{"formula": "orthorhombic PdPtGeSi", "sg": "Pmc2₁", "case": "ε = +1.6% along [001], all other strain components zero", "xc": "r²SCAN", "avg. NN distance r_NN [Å]": 2.469, "smallest first-neighbour distance of platinum [Å]": 2.487, "d_max from Pt to its first coordination shell [Å]": 2.970}
{"formula": "alpha-quartz SiO₂", "sg": "P3₁21", "measured": "volume = 12.62 Å³/atom (diffraction)", "xc": "non-SCC DFTB (tight binding)", "average volume per atom [Å3/atom]": 12.3}